Calculated properties

PBEsol+D3(BJ) gives CsSrBiBr$_6$ (space group P312, no. 149) (+0.8% (11$\bar{2}$0) biaxial strain) a calculated band gap of 3.6 eV.
GGA-PBEsol gives MgCdHgZnO$_4$ (space group Cm, no. 8) a calculated band gap of 0.0 eV.
r2SCAN meta-GGA predicts that Cd$_4$SSe$_2$Te (space group R3m, no. 160) has a cell volume per atom of 24 Å³/atom.
r²SCAN+rVV10 predicts that GeSiC (space group Imm2) (+1.5% uniaxial strain along [100]) has a cell volume per atom of 14 Å³/atom.
GGA-PBEsol gives Ba6MgZnS8 (space group R32) a cell volume per atom of 28 Å³/atom.
HSE06 hybrid DFT gives SnGeSeTe (space group P2$_1$/m, no. 11) (under uniaxial strain of +2% in the [010] direction) (remark: doubtful: the step to a band edge, which was taken from another method's bands, may not hold here) a calculated band gap of 0.8 eV.
HSE06+D3 gives S (space group Cmme, no. 67) (at p = 1 GPa) a longest S–neighbour distance in the first coordination sphere of 1.859 angstrom and a dilatation ΔV/V of -9.986 %.
MACE-MPA-0 (machine-learned potential) predicts that CdGa2PbAs4 (space group I-42m) (remark: without LO-TO splitting) has a maximum zone-center phonon frequency (no LO-TO splitting) of 218 cm⁻¹.
GGA-PBEsol predicts that In2Te (space group R-3m) (remark: without LO-TO splitting) has a maximum zone-center phonon frequency (no LO-TO splitting) of 124 cm⁻¹.
PBEsol+DMFT predicts that CsTiO$_6$Cl (space group P312, no. 149) has a largest long-lived d-shell local moment in the paramagnetic state of 0.000 μB and a largest instantaneous d-electron local moment of 1.152 μB.
rVV10 gives HfSn$_2$S$_4$Se$_2$ (space group Cm, no. 8) a calculated min. direct gap of 0.544 eV.
PBEsol+DMFT predicts that Co$_4$Si (space group I4/m, no. 87) has a largest long-lived d-shell local moment in the paramagnetic state of 0.471 μB, a largest instantaneous d-electron local moment of 1.502 μB and a quasiparticle mass renormalization of 1.806.
SevenNet-0 (machine-learned potential) predicts that Ru$_2$NiAl$_3$ (space group P4/mmm, no. 123) has a formation energy per atom of -0.7 eV/atom.
optB86b-vdW predicts that ZrSe$_5$ (space group Cmcm, no. 63) has a cell volume per atom of 26 Å³/atom.
HSE06 hybrid DFT gives SiNbC$_2$ (space group I4$_1$/amd, no. 141) a calculated band gap of 0.0 eV.
HSE06 hybrid DFT gives Ba3CdTa2O9 (space group P-3m1) a ρ of 7.865 g/cm3, an average nearest-neighbor distance ⟨d$_{NN}$⟩ of 2.173 angstrom, a unit-cell parameter a of 5.879 angstrom, a cell parameter along the c axis of 7.268 angstrom and a mean Cd-site bond distance (CN = 6) of 2.256 angstrom. Measurements on Ba3CdTa2O9 (P-3m1) find a = 5.88, c = 7.21 Å (powder XRD).